Computed values

Compound	Symmetry	Case	Theory	Remark	Result	measured
bcc iron	Im-3m	-	r2SCAN	-	average DOS within approximately ±0.4 eV of the Fermi level 0.715 states/eV per atom; spin polarization ratio near the Fermi energy -37.09 %; maximum local spin moment 2.679 μ_B	ordered moment = 2.2 μB (bcc, for Fe, 0 K, neutron diffraction)
AlNO4	P2_1	(001) face, slab thickness = 7.9 Å	PBE+D3	-	VBM depth below vacuum 8.28 eV	-
Mg3SSeTe	P3m1	(11-20) face, slab thickness = 8.5 Å	PET-OMat-S (machine-learned potential)	-	surface energy 0.34 J/m²	-
PdAu2	I4/mmm	-	PBEsol	doubtful	average DOS within approximately ±0.2 eV of the Fermi level 0.380 states/eV per atom	-
211 MAX phase Ti2AlC	-	(10-10) face, slab thickness = 8.0 Å	PBEsol	-	average DOS within approximately ±0.2 eV of the Fermi level 0.691 states/eV per atom	-
Fe2TeSe3	Pm	-	r2SCAN	-	harmonic mean of the directional hole effective masses 0.580 m0; energy of mixing ΔE_mix (reference states: FeTe2 and FeSe2, both in space group Pnnm) 31.76 meV atom⁻¹	-
BiSbI6	R3	-	PET-OMat-S+D3(BJ) (machine-learned potential)	-	E_form -0.73 eV atom⁻¹	-
Ga2AlP3	-	thin (010)-oriented layer, around 12 Å thick, {110} surface in the parent cubic setting, substitutional Sb on the outermost P sites	HSE06@PBE	-	VBM depth below vacuum 4.60 eV	-
YSc2In2N5	Immm	(010) face, slab thickness = 7.0 Å	PBEsol	-	surface energy 1.04 J/m²	-
CrSiTe3	R-3	-	PBE+D3(BJ)	-	calculated max. energy gap near EF 0.253 eV; calculated E_LUMO − E_HOMO 0.253 eV	band gap = 0.4 eV (layered rhombohedral R-3, single crystal, 300 K, UV-visible absorption)
CaAgNiP2	I-4m2	(100) face, slab thickness = 8.1 Å	PBE	-	average DOS within approximately ±0.2 eV of the Fermi level 0.270 states/eV per atom	-
MoCoNi3Si7	R3m	neutral Co interstitial, 36-atom cell	r2SCAN	-	average DOS within approximately ±0.4 eV of the Fermi level 0.353 states/eV per atom	-
LaNi2Ge2	I4/mmm	-	PW91	-	average DOS within approximately ±0.2 eV of the Fermi level 0.781 states/eV per atom	-
Ga2NAs	P3m1	(11-20) face, slab thickness = 7.3 Å	PBE	-	electron affinity χ 4.42 eV	-
Ge3Si	R-3m	neutral Si-on-Ge antisite (site 1 of 3), 72-atom cell	PBE0@PBE	-	calculated max. energy gap near EF 1.563 eV; calculated E_LUMO − E_HOMO 1.563 eV	-
Hf2S	P63/mmc	Se substituting for S, 1 in 8	optB88-vdW	doubtful	average DOS within approximately ±0.4 eV of the Fermi level 0.423 states/eV per atom	-
ilmenite TiFeO3	-	-	PBE+U	-	maximum local spin moment 3.596 μ_B	ordered moment = 4 μB (for Fe, approximate, neutron diffraction)
Cs4PBr	R-3m	neutral bromine vacancy defect (Vac_Br), 24 atoms/cell	LDA	-	average DOS within approximately ±0.4 eV of the Fermi level 0.373 states/eV per atom	-
L12 Fe3Pt	Pm-3m	Pb substituting for Pt, 1 in 8	PBEsol	doubtful	spin polarization ratio near the Fermi energy -40.75 %	-
HfS2	P63/mmc	sheet, 2 layers	rVV10	-	cleavage energy Ecl 0.38 J/m²	-
MoReS3Se	P3m1	selenium-site phosphorus (P_Se), 1-in-4 doping, with -3% equibiaxial strain parallel to (0001)	LDA	doubtful: it includes the strain energy of another functional's geometry	substitutional energy -0.37 eV	-
MgHgCd2Te4	I-4	-	PBEsol	-	density 5.856 g/cm³; mean NN distance 2.797 Å; a-axis lattice constant 6.484 Å; c 12.95 Å; average distance between Mg and its 4 nearest neighbours 2.787 Å; average distance between Hg and its 4 nearest neighbours 2.820 Å	-
wurtzite germanium carbide	-	(10-10) face, 8.4-Å-thick slab passivated with hydrogen	revPBE+D3(BJ)	-	calculated Eg (direct) 2.942 eV	-
TiSn3O8	R-3	-	LAK	doubtful: it includes the strain energy of another functional's geometry	E_form -2.23 eV atom⁻¹	-
InGa3C3	P-6m2	(11-20) face, slab thickness = 5.2 Å	WC	-	average DOS within approximately ±0.2 eV of the Fermi level 0.442 states/eV per atom	-
SrBaH4	P4/mmm	(101) surface, 14.1 Å film	PBE	-	electron affinity χ 2.78 eV	-
Hg4ZnSeTe4	R3m	(11-20) surface, 9.0 Å film	PBEsol	-	mean NN distance 2.666 Å; distance between the top and bottom atomic planes of the slab 7.554 Å; shortest interatomic distance 2.583 Å	-
CdP2 (cadmium diphosphide)	I4_122	-	LDA	-	mean atomic volume 21.3 Å^3/atom	CdP2 (Pna21): volume = 23.07 Å³/atom (diffraction)
Sn2SSe3	Pc	-	TPSS	-	calculated Eg (direct) 0.933 eV	-
TiVS4	P2/m	isolated sheet, 1L nanosheet	LDA	doubtful	maximum local spin moment 0.000 μ_B	-
Ga2AlAs3	Imm2	-	PET-OMat-S (machine-learned potential)	-	mean atomic volume 23.7 Å^3/atom	-
PdNi4	C2/m	-	SevenNet-0 (machine-learned potential)	without LO-TO splitting	top zone-centre optical mode 265 cm-1	-